Simulation summary

GGA-PBEsol run on Ta₂ZrHfCr₂C₆ (space group Pmm2, #25), 1/1 superlattice finished: net spin moment = 0.32 μB per atom
HSE run on FeCoSi (space group Pnma) (remark: doubtful: it relaxed to a cell whose proportions differ from the given one's by over 8%) finished: net spin moment = 1.11 μB per atom
LDA run on L10 NiCo, 1/1 superlattice finished: net spin moment = 1.10 μB per atom [experiment: NiCo (alloy, Fm-3m): saturation moment per atom 1.235 μB (magnetic induction)]
LDA+U run on AmOCl (space group P4/nmm) finished: net spin moment = 2.00 μB per atom
r²SCAN run on FeCu₃Se₂S₂ (space group Cmm2, #35), 1/1 superlattice finished: net spin moment = 0.38 μB per atom
GGA-PBEsol run on intermetallic Mn₂Mo₂Fe (space group P4/n, #85), 2/2 superlattice finished: net spin moment = 0.89 μB per atom
GGA-PBEsol run on intermetallic Ir₃PtCo₂ (space group P3m1, #156) finished: net spin moment = 0.64 μB per atom
GGA-PBEsol run on intermetallic TaCo₄Cu (space group F-43m, #216) finished: net spin moment = 0.45 μB per atom
r²SCAN run on intermetallic AgNi (space group Cmmm, #65) finished: net spin moment = 0.30 μB per atom
GGA-PBEsol run on magnesium manganese selenide (MgMnSe₂) (space group P4/mmm, #123), 3/3 superlattice (remark: not the ground state) finished: net spin moment = 1.18 μB per atom
GGA-PBEsol run on chromium tungsten manganese oxide (CrWMn₂O₈) (space group Amm2, #38), 1/1 superlattice finished: net spin moment = 0.83 μB per atom
r²SCAN run on intermetallic Sc₄CoZnAl₂ (space group R-3m, #166) finished: net spin moment = 0.08 μB per atom
BEEF-vdW run on CrGeO₂ (space group R-3m, #166) finished: net spin moment = 0.73 μB per atom
LDA+SOC run on intermetallic Sc₄Os₃Ru₃Co₂ (space group R-3m, #166), 1/1 superlattice finished: net spin moment = 0.03 μB per atom
HSE run on MoBO₄ (space group I-4, #82) finished: net spin moment = 0.17 μB per atom
GGA-PBEsol run on intermetallic CrFe₂Ru (space group I-4m2, #119) (remark: doubtful) finished: net spin moment = 0.06 μB per atom
LDA run on HfTiBr6 (space group P-31m) (remark: doubtful: the k-mesh, or the interpolation on it, may be too coarse) finished: net spin moment = 0.07 μB per atom
PBEsol+SOC run on intermetallic Co₃Ni₃Pt₂ (space group Pmmm, #47), 1/1 superlattice finished: net spin moment = 0.99 μB per atom
GGA-PBEsol run on Sc4CoZnGa2 (space group R-3m) finished: net spin moment = 0.07 μB per atom
r²SCAN run on 1T-manganese diselenide finished: net spin moment = 1.01 μB per atom [experiment: MnSe2 (P-3m1): saturation moment per atom 1.3 μB (monolayer, film, approximate, MBE-grown on GaSe-seeded GaAs)]
GGA-PBEsol run on Na2TiCrSe4 (space group P2/m) finished: net spin moment = 0.50 μB per atom
MS-B86bl run on gadolinium iridium rhodium carbide (Gd₂Ir₃Rh₃C₂) (space group R-3m, #166), 1/1 superlattice finished: net spin moment = 1.40 μB per atom
PBEsol+SOC run on HfMn2Co2Zn (space group P-4m2), 2 + 2 superlattice finished: net spin moment = 0.67 μB per atom
PBEsol+SOC run on Cr2As (space group Fm-3m) (remark: not the ground state) finished: net spin moment = 1.32 μB per atom
BEEF-vdW run on neptunyl fluoride, 2D sheet, bilayer, 0° twist, O atop F finished: net spin moment = 0.20 μB per atom
HSE run on Mn₂SSe₂, 2D sheet, bilayer, 0° twist, Se atop S finished: net spin moment = 1.60 μB per atom
rVV10 run on intermetallic UAuSn (space group P6₃/mmc, #194) finished: net spin moment = 0.94 μB per atom
GGA-PBEsol run on intermetallic TaCoNiAl (space group R-3m, #166), 2/2 superlattice finished: net spin moment = 0.11 μB per atom
optB88-vdW+U run on Gd₂SbO₂ (space group I4/mmm, #139) finished: net spin moment = 2.80 μB per atom
TM run on Am₂O₂BrCl (space group P2₁/m, #11), 2/2 superlattice (remark: doubtful) finished: net spin moment = 0.00 μB per atom
GGA-PBEsol run on MnSeTe, 2D sheet finished: net spin moment = 0.98 μB per atom
r²SCAN run on intermetallic Sc₃TiNiPt (space group P4/mmm, #123), 1/1 superlattice (remark: doubtful: the cell isn't fully relaxed) finished: net spin moment = 0.00 μB per atom